DFT results

When LaYPt4Si4 (No. 65) (+1% strain along [100], no Poisson relaxation) is calculated with DFT (PBEsol), the electronic DOS in a window of about ±0.2 eV centered on the Fermi energy is 0.356 states/eV per atom, the E_strain is 0.860 meV atom⁻¹ and the uniaxial tensile stress (negative in compression) is 1.788 GPa.
We ran PBE+D3(BJ) on HfSSe (No. 12) and found that its average volume per atom is 23.0 Å³ per atom.
When TiTaCo6 (No. 123) is calculated with DFT (PBEsol), the electronic DOS in a window of about ±0.2 eV centered on the Fermi energy is 1.143 states/eV per atom, the degree of spin polarisation around EF is -60.05 % and the largest local magnetic moment (spin contribution) is 1.015 μB.
When Nb4AlC3 MAX phase (ε_biax = -2.25% in the (11-20) plane, all other strains zero) is calculated with DFT (PBE), the electronic DOS in a window of about ±0.4 eV centered on the Fermi energy is 0.289 states/eV per atom, the E_strain is 22.75 meV atom⁻¹ and the mean in-plane normal stress in the tension-positive convention is -12.88 GPa.
We ran SevenNet-l3i5 (machine-learned potential) on InGaAl4N6 (Cm) and found that its average volume per atom is 11.6 Å³ per atom.
When Co3Nb4O12F2 (No. 166) is calculated with PBE+U, the largest local magnetic moment (spin contribution) is 2.790 μB.
When FeGeSi (Ima2) (spins alternating (110) planes) is calculated with DFT (PBEsol), the density is 6.788 g/cm³ and the average nearest-neighbor distance ⟨dNN⟩ is 2.413 Å.
Measurements on Zr0.5Ti0.5O2 (alloy, Pbcn) find a band gap of 3.65 eV (diffuse reflectance at room temperature). We ran DFT (PBE) on ordered Zr0.5Ti0.5O2 (No. 31) and found that its computed Eg (direct) is 3.452 eV.
We ran r2SCAN meta-GGA on PtGeSb2TeSe4 (Cm) and found that its electronic DOS in a window of about ±0.2 eV centered on the Fermi energy is 0.427 states/eV per atom.
As measured, unstrained Ba2YGaTe5 (Cmc21) has a band gap of 1.08 eV (powder, diffuse reflectance). When Ba2YGaTe5 (No. 36) ([001] axis strained uniaxially by -2.4%) is calculated with HSE06@PBE, the computed Eg (direct) is 0.885 eV.
We ran RPBE on ScTlSe2 (No. 166) and found that its frequency of the lowest Γ-point optical mode (negative values denote imaginary frequencies) is 41.07 cm-1.
We ran DFT-LDA on PbZrO2Se (No. 123) and found that its frequency of the lowest Γ-point optical mode (negative values denote imaginary frequencies) is -205.0 cm-1.
When HfWCGe (No. 160) is calculated with MACE-MPA-0 (machine-learned potential), the frequency of the lowest Γ-point optical mode (negative values denote imaginary frequencies) is 86.92 cm-1.
When TaNbC2 (P-6m2) (+1.6% biaxial strain in the (0001) plane) is calculated with DFT-LDA, the a is 3.720 Å, the c lattice constant is 4.345 Å, the density is 9.499 g/cm³, the average nearest-neighbor distance ⟨dNN⟩ is 2.148 Å, the shortest bond length from C to its first coordination sphere is 2.148 Å and the distance from carbon to the furthest atom in its first coordination sphere is 2.172 Å.
We ran DFT (PBEsol) on InGa2ScN4 (No. 111) ([100] axis strained uniaxially by -2%) and found that its average volume per atom is 13.0 Å³ per atom.
When V4Mn2O9F3 (No. 38) is calculated with r2SCAN meta-GGA, the net magnetic moment μ is 0.72 μ_B/atom.